{"formula": "C14H20CuF12N2O2", "sg": "#13", "case": "1.5 GPa", "xc": "LDA+U", "cell volume per atom [Å^3/atom]": 7.9, "measured": "C14H20CuF12N2O2 (P2/c) at ambient pressure: volume 10.31 Å³/atom (295 K, diffraction)"}
{"formula": "NiCaSi2", "sg": "#63", "xc": "DFT-PBEsol", "cell volume per atom [Å^3/atom]": 16.4}
{"formula": "HgGeSe", "sg": "#12", "xc": "DFT-PBEsol", "cell volume per atom [Å^3/atom]": 25.9}
{"formula": "Co2Ti3Ge4", "sg": "C2/m", "xc": "PET-OMat-S (machine-learned potential)", "cell volume per atom [Å^3/atom]": 14.9}
{"formula": "Pb4CdS3Se2", "sg": "I4/mmm", "case": "-1.2% uniaxial strain along [001]", "xc": "PET-OMat-S (machine-learned potential)", "cell volume per atom [Å^3/atom]": 27.2}
{"formula": "Zn2PdAgTi8", "sg": "#139", "case": "under uniaxial strain of +1% in the [001] direction", "xc": "DFT-PBEsol", "cell volume per atom [Å^3/atom]": 15.9}
{"formula": "Ga8P7Sb", "sg": "I-42m", "case": "+0.8% biaxial strain in the (001) plane", "xc": "PET-OMAD-S (machine-learned potential)", "cell volume per atom [Å^3/atom]": 21.2}
{"formula": "GaSrBa2O", "sg": "#123", "xc": "DFT-r2SCAN", "cell volume per atom [Å^3/atom]": 30.3}
{"formula": "cesium sodium scandium chloride double perovskite", "case": "(001) biaxial strain, ε = +2%", "xc": "DFT-HSE06", "cell volume per atom [Å^3/atom]": 30.6}
{"formula": "USiS", "sg": "#129", "case": "(001) biaxial strain, ε = +2.4%", "xc": "DFT (LDA)", "cell volume per atom [Å^3/atom]": 18.3, "measured": "unstrained USiS (P4/nmm): volume 19.59 Å³/atom (diffraction)"}
{"formula": "Ni4Ta", "sg": "#166", "xc": "DFT-r2SCAN", "cell volume per atom [Å^3/atom]": 12.3}
{"formula": "Ge2Si2C", "sg": "Imm2", "case": "-3.6% biaxial strain in the (100) plane", "xc": "PET-OMat-S (machine-learned potential)", "cell volume per atom [Å^3/atom]": 16.5}
{"formula": "TaTiBa2O6", "sg": "#225", "case": "1.5 GPa", "xc": "PET-OMAD-S (machine-learned potential)", "cell volume per atom [Å^3/atom]": 13.0}
{"formula": "LaYO3", "sg": "R3", "xc": "DFT-HSE06", "cell volume per atom [Å^3/atom]": 15.8}
{"formula": "AgErS2", "sg": "#109", "xc": "PET-OMat-S (machine-learned potential)", "cell volume per atom [Å^3/atom]": 21.8}
{"formula": "Mn2CdGeO6", "sg": "#146", "xc": "PET-OMat-S (machine-learned potential)", "cell volume per atom [Å^3/atom]": 11.3}
{"formula": "CdMgLi2F6", "sg": "#123", "xc": "r2SCAN+D3(BJ)", "cell volume per atom [Å^3/atom]": 14.2}
{"formula": "GaRu2YC", "sg": "#63", "xc": "DFT-PBEsol", "cell volume per atom [Å^3/atom]": 15.3}
{"formula": "ordered GaTe0.5S0.5", "sg": "#123", "case": "2 GPa", "xc": "PET-OMAD-S (machine-learned potential)", "cell volume per atom [Å^3/atom]": 20.6}
{"formula": "Ga4Si2TeSe", "sg": "#82", "xc": "DFT-r2SCAN", "cell volume per atom [Å^3/atom]": 24.4}
{"formula": "kesterite ZnAg2SiS4", "case": "(001) biaxial strain, ε = -1.5%", "xc": "DFT-HSE06", "cell volume per atom [Å^3/atom]": 20.8}
{"formula": "Hg3SnS4", "sg": "#215", "xc": "DFT-HSE06", "cell volume per atom [Å^3/atom]": 27.8}
{"formula": "W3MoSe6Te2", "sg": "Pmm2", "xc": "r2SCAN+D3(BJ)", "cell volume per atom [Å^3/atom]": 21.8}
{"formula": "V5Mo", "sg": "P-3m1", "xc": "MACE-MPA-0 (machine-learned potential)", "cell volume per atom [Å^3/atom]": 13.7}
{"formula": "CsPH", "sg": "#12", "xc": "DFT-r2SCAN", "cell volume per atom [Å^3/atom]": 27.6}
{"formula": "InB3N4", "sg": "#38", "case": "(010) biaxial strain, ε = -0.75%", "xc": "GFN1-xTB (tight binding)", "remark": "doubtful: it relaxed to a cell whose proportions differ from the given one's by over 8%", "cell volume per atom [Å^3/atom]": 11.8}
{"formula": "elemental selenium", "sg": "#20", "xc": "rev-vdW-DF2", "cell volume per atom [Å^3/atom]": 28.4, "measured": "Se (P21/c): volume 30.13 Å³/atom (diffraction)"}
{"formula": "ZnPdLa", "sg": "#62", "case": "under uniaxial strain of +1% in the [001] direction", "xc": "SevenNet-l3i5 (machine-learned potential)", "remark": "doubtful: it relaxed to a cell whose proportions differ from the given one's by over 8%", "cell volume per atom [Å^3/atom]": 22.0}
{"formula": "C4F6", "sg": "#166", "case": "6 GPa", "xc": "DFT (LDA)", "cell volume per atom [Å^3/atom]": 9.9}
{"formula": "tungsten diarsenide", "sg": "#12", "case": "(100) biaxial strain, ε = -1.2%", "xc": "PET-MAD-S 1.6 (machine-learned potential)", "cell volume per atom [Å^3/atom]": 16.9}
{"formula": "Nb6Sn2As", "sg": "P-62m", "xc": "DFT-HSE06", "cell volume per atom [Å^3/atom]": 18.4}
{"formula": "cubic spinel zinc gallium oxide", "case": "under uniaxial strain of +1.6% in the [001] direction", "xc": "DFT-r2SCAN", "cell volume per atom [Å^3/atom]": 10.4}